We ran r2SCAN+D4 on boron nitride (No. 216) and found that its energy of formation is -1.37 eV/atom. As measured, it has a formation enthalpy of -266.8 kJ/mol (cubic (c-BN), 298 K, fluorine combustion calorimetry).
We ran revTPSS on ErVO4 (I41/amd) and found that its energy of formation is -3.02 eV/atom.
When orthorhombic holmium cobaltite is calculated with LAK, the energy of formation is -2.67 eV/atom.
We ran PBE0 on cubic strontium titanate and found that its energy of formation is -3.30 eV/atom. In the lab, it shows a formation enthalpy of -1680.7 kJ/mol (298 K).
We ran r2SCAN0 on LiBaB9O15 (No. 167) and found that its energy of formation is -2.76 eV/atom.
When rutile zinc fluoride is calculated with vdW-DF-cx, the energy of formation is -2.34 eV/atom. Measurements on it find a formation enthalpy of -764 kJ/mol, or -2.64 eV/atom (298 K, thermochemical tables).
We ran PBE0 on zero-dimensional perovskite tetracesium lead hexabromide (No. 167) and found that its energy of formation is -1.74 eV/atom.
When Ba2YGaTe5 (No. 36) is calculated with r2SCANh, the energy of formation is -1.61 eV/atom.